First-principles data

Cd₃S₂Se in P3m1, #156, +1.5% biaxial strain in (0001), no Poisson relaxation by PBE => ⟨dNN⟩ 2.609 Å, min. Cd–1NN distance 2.584 Å, longest Cd–neighbour distance in the first coordination sphere 2.705 Å
AlGaPAs in P-4m2 by PBE0@PBE => theoretical band gap Eg 2.45 eV
aluminum bismuth oxide AlBiO₄ in P3₂21, #154 by PBEsol => volume per atom 15.3 Å³/atom
ordered Sn₀.₇₅Si₀.₂₅O₂ in R3̄, #148 by SCAN => theoretical band gap Eg 2.14 eV
ordered InSb₀.₂₅As₀.₇₅ in P4̄3m, #215, +3% equibiaxial strain in (001) by PBEsol (remark: without LO-TO splitting) => top zone-centre optical mode 197 cm-1
calcium gallium oxide CaGa₄O₇ in C2/c, #15, +1% equibiaxial strain in (001) by GFN1-xTB (tight binding) => volume per atom 13.4 Å³/atom; vs expt.: unstrained CaGa4O7 (C2/c): volume = 13.36 Å³/atom (diffraction)
HfSc3 in P-6m2 by LDA => min. optical phonon freq. at Γ (imag. as negative) 74.79 cm-1
Mo3ReS8 in Pmm2 by GFN1-xTB (tight binding) (remark: doubtful: it relaxed to a cell whose proportions differ from the given one's by over 8%) => volume per atom 17.7 Å³/atom
hafnium niobium titanium oxide HfNbTi₂O₈ in Pmmm, #47, -1.2% equibiaxial strain in (001) by PBEsol => volume per atom 11.0 Å³/atom
Pt2STe, sheet, -1% uniaxial strain along a shortest lattice vector by r2SCAN => theoretical band gap Eg 0.00 eV
GaAl6BP8 in P-42m by PBE => volume per atom 19.6 Å³/atom
MoSTe in R3m, #160, -1.2% equibiaxial strain in (0001) by PBE+D3(BJ) => volume per atom 20.0 Å³/atom
Ti2InN in P63/mmc, -2.25% uniaxial strain along [11-20] by r2SCAN => D(E) averaged from about 0.2 eV below to about 0.2 eV above EF 0.486 states/eV per atom, E_strained − E_unstrained 5.625 meV atom⁻¹, tension-positive uniaxial stress -5.854 GPa
barium strontium niobium oxide BaSrNb₂O₆ in P4/mmm, #123 by SevenNet-l3i5 (machine-learned potential) => formation energy -2.76 eV atom⁻¹
PrAu2Al2 in P4/nmm, +1.5% biaxial strain in the (110) plane, other dimensions held by SevenNet-l3i5 (machine-learned potential) => E_strained − E_unstrained 5.793 meV atom⁻¹, half-trace of the in-plane stress tensor (compression negative) 2.866 GPa
Ca₃P₂ (calcium phosphide) in P3̄m1, #164, +2% [112̄0] uniaxial strain by AM05 => direction-averaged hole mass mh (harmonic mean) 0.372 mₑ